Computed values

SO2F2 (P41212) by r2SCAN+rVV10 -> formation energy -1.67 eV/atom
tetragonal In₂GeS (I4̄2d) by r2SCAN+rVV10 -> formation energy -0.33 eV/atom
CuCdVO4 (Cmcm) by r2SCANh -> formation energy -1.81 eV/atom
orthorhombic TaSc₃N₄ (Cmmm) by r²SCAN -> formation energy -2.00 eV/atom
rhombohedral Ga₂HgTe₂ (R3̄m) by vdW-DF3-opt2 -> formation energy -0.22 eV/atom
rhombohedral Fe₄CoZnO₈ (R3m) by r2SCAN+U -> formation energy -1.64 eV/atom
triclinic Ca₁₆N₈SF₇ (P1̄) by HSE -> formation energy -1.95 eV/atom
monoclinic Sc₃Te₂Se₂ (C2/m) by r²SCAN -> formation energy -1.67 eV/atom
rhombohedral Sn₂NbSbP₆O₂₄ (R3) by r2SCANh -> formation energy -2.30 eV/atom
tetragonal Hf₄SrN₅ (I4/m) by r²SCAN -> formation energy -1.63 eV/atom
BiTeSe4 (P2/m) by optB86b-vdW -> formation energy -0.09 eV/atom
hexagonal In₄Pt₄Y (P6₃/mmc) by r²SCAN -> formation energy -0.83 eV/atom
triclinic GeVO₅P (P1̄) by r2SCAN+U -> formation energy -2.25 eV/atom
L12 Al₃Sc by r²SCAN -> formation energy -0.48 eV/atom; vs measured: formation enthalpy = -174 kJ/mol, or -0.451 eV/atom (L12 ordered cubic, 300 K)
ScIn7V8O32 (C2/m), no spin by HSE -> formation energy -2.24 eV/atom
Nb4PTe4 (Pbam) by r²SCAN -> formation energy -0.74 eV/atom